Calculated properties

compound  symmetry  system  expt.  theory  remark  result
Co8RhPt  P4/m  -  -  optB88-vdW  doubtful: it includes the strain energy of another functional's geometry  E_form 0.0 eV/atom
8H-SiC  -  -  a = 3.078, c = 20.108 Å (8H); SiC (moissanite, P63mc): density = 3.22 g/cm³ (synthetic)  HSE06 hybrid DFT  -  unit cell dimension a 3.074 Å; unit-cell edge length c 20.10 Å; ρ_calc 3.238 g/cm3; mean nearest-neighbor separation 1.882 Å
Ca2HgZn3O6  P3m1  -  -  MACE-MPA-0 (machine-learned potential)  -  arithmetic mean of the Voigt and Reuss shear moduli 19.68 GPa; isotropic Young's modulus in the Voigt–Reuss–Hill (VRH) scheme 55.02 GPa; elastic tensor component C11 125.6 GPa; elastic tensor component C12 71.41 GPa; elastic tensor component C13 62.88 GPa; elastic tensor component C33 165.7 GPa
MgY2Al  Fm-3m  -  -  DFT-LDA  -  volume 23 Å^3/atom
KTlPdCl3Br  Pm  -  -  r2SCAN+SOC  -  E_form -1.2 eV/atom
Cu3AsSe4  P-43m  under 0.5 GPa pressure  -  HSE06 hybrid DFT  -  volume 21 Å^3/atom
BiAs2PS6  Pm  -  -  rVV10  -  highest Γ-point phonon frequency of the simulation cell 435.9 cm⁻¹
Cu2Sn3  P-3m1  -  -  r2SCAN meta-GGA  -  E_form 0.2 eV/atom
SiCl3  R-3  under 2 GPa pressure  -  optPBE-vdW  -  volume 26 Å^3/atom
Ca2ZnCd3Ga2Al2  C2  +1.5% shear deformation between [001] and [010]  -  HSE06 hybrid DFT  -  electronic density of states near the Fermi level (within about 0.2 eV) 0.264 states/eV per atom; total energy per atom referenced to zero strain 0.494 meV atom⁻¹; stress in shear 0.478 GPa
ordered Mg0.5Zn0.5Se  P-4m2  -  -  GGA-PBEsol  -  volume 24 Å^3/atom
LaPdIn2Si  Imm2  -  -  r2SCAN meta-GGA  -  E_form -0.6 eV/atom
YAlO3  Pnma  -1.2% uniaxial strain along [100]  -  HSE06 hybrid DFT  -  calculated direct gap Eg,dir 7.321 eV
GaSiO3  P-31m  -  -  GGA-PBEsol  -  volume 12 Å^3/atom
BeZn2STe2  P6_3mc  (11-20) in-plane biaxial strain of -3%  -  GGA-PBEsol  -  total energy per atom referenced to zero strain 15.69 meV atom⁻¹; ⟨σ∥⟩ (tension positive) -3.586 GPa
PtSnS2Se2  Pm  at 6 GPa  -  r2SCAN meta-GGA  -  calculated band gap 0.2 eV
KIn3Br4  Cmmm  -  -  GGA-PBEsol  -  arithmetic mean of the Voigt and Reuss shear moduli 6.59 GPa; isotropic Young's modulus in the Voigt–Reuss–Hill (VRH) scheme 17.78 GPa; Hill-averaged Poisson ratio 0.348; longitudinal wave velocity of the polycrystalline aggregate 2.591 km s⁻¹; S-wave velocity of the polycrystalline material 1.250 km s⁻¹
Cs3RbCu2As2  Pm  -  -  r2SCAN meta-GGA  doubtful  orientationally averaged electronic relative permittivity εr,∞ 6.116; n∞ (orientational average) 2.473
LuScAl4S8  C2/m  on the lattice of LuScIn4S8  -  HISS  -  electronic density of states near the Fermi level (within about 0.4 eV) 0.303 states/eV per atom
ZrVSn  P4/nmm  -  -  r2SCAN meta-GGA  -  lowest Γ-point phonon frequency excluding acoustic modes (imaginary reported as negative) 79.58 cm⁻¹
Ni2SnSb  P-6m2  (0001) in-plane biaxial strain of +1.2%  -  DFT-LDA  -  electronic density of states near the Fermi level (within about 0.2 eV) 0.511 states/eV per atom; ⟨vF⟩ 6.431 10⁵ m/s
ordered Na0.75Li0.25Cl  Imm2  -  -  HSE06 hybrid DFT  -  longitudinal wave velocity of the polycrystalline aggregate 4.055 km s⁻¹; S-wave velocity of the polycrystalline material 1.862 km s⁻¹; Debye temperature from elastic constants 212.1 K
MnCo4Ga3  R-3m  (0001) in-plane biaxial strain of -1.2%  -  HISS  -  calculated band gap 0.0 eV
Na2BaSiS4  I-42m  -  -  mBEEF  -  volume 25 Å^3/atom
Cs2PbBr4  C2/m  (010) in-plane biaxial strain of +2%  -  HSE06 hybrid DFT  -  calculated band gap 3.8 eV
SnPtGe  F-43m  -  -  AM05  -  electronic density of states near the Fermi level (within about 0.2 eV) 0.382 states/eV per atom; ⟨vF⟩ 8.228 10⁵ m/s; arithmetic mean of the Voigt and Reuss shear moduli 17.67 GPa; isotropic Young's modulus in the Voigt–Reuss–Hill (VRH) scheme 50.46 GPa; elastic tensor component C11 151.1 GPa; elastic tensor component C12 99.32 GPa
Ba2ErBiO6  Fm-3m  cell parameters taken from Ba2ErSbO6  -  HSE06 hybrid DFT  -  total magnetic moment per atom 0.3 μB per atom
IrF3  R-3c  -  formation enthalpy = -1013 kJ/mol for Ir2F6, or -1.312 eV/atom (0 K)  mBEEF  -  E_form -1.4 eV/atom
Fr2MnI2Cl4  I4/mmm  (001) plane strained biaxially by +1%, remaining dimensions unchanged  -  HSEsol  -  calculated band gap 0.9 eV
CdS  R3m  (0001) in-plane biaxial strain of +0.75%  unstrained CdS (P63mc): band gap = 2.4 eV (295 K)  DD-RSH-CAM  -  calculated direct gap Eg,dir 2.638 eV
Tl3In2Cl2Br3  Cm  (001) in-plane biaxial strain of -1.2%  -  GGA-PBEsol  -  total energy per atom referenced to zero strain 0.685 meV atom⁻¹; ⟨σ∥⟩ (tension positive) -0.272 GPa
PdNiP  P-62m  cell parameters taken from FeNiP  -  PBEsol+DMFT  -  calculated band gap 0.0 eV